Calculated properties

orthorhombic Ti2N2S (Cmc2_1), at 2 GPa by HSE => computed band gap E_g 2.31 eV
rhombohedral gallium(III) oxide (R-3), -1.2% uniaxial strain parallel to [0001] by PBE0@PBE => computed band gap E_g 5.19 eV; vs lab value: unstrained Ga2O3 (C2/m): band gap 4.7 eV (approximate value)
monoclinic Hf2P3I3 (Pm), +1% (001) biaxial strain by rev-vdW-DF2 => computed band gap E_g 0.27 eV
Sc2Ni2SnTe (R3m) by GW (G₀W₀@PBE) => computed band gap E_g 0.51 eV
ceria (CeO2) (Fm-3m) by PW91 => computed band gap E_g 1.88 eV; vs lab value: band gap 3.23 eV (fluorite, diffuse reflectance)
SrCaTi2O6 (Cmmm), +2% biaxial strain in the (001) plane, other dimensions held by GGA-PBE => computed band gap E_g 1.76 eV
trigonal Cu2AlGaO4 (P-3m1) by B3LYP => computed band gap E_g 3.35 eV; vs lab value: CuAl0.5Ga0.5O2 (alloy, R-3m): band gap 2.84 eV (optical absorption)
rhombohedral PbZnTe2 (R3m) by r²SCAN => computed band gap E_g 0.81 eV
hexagonal Rb4CuPBr3 (P-6m2) by HSE => computed band gap E_g 0.00 eV
monoclinic Sn3HfO8 (C2/m) by PBE0@PBE => computed band gap E_g 4.09 eV
TaVS5 (Pm) by WC => computed band gap E_g 0.00 eV
LiBiO3 (R-3), on the lattice of LiNbO3 by GGA-PBE => computed band gap E_g 1.49 eV; vs lab value: unstrained LiBiO3 (Pccn): band gap 1.63 eV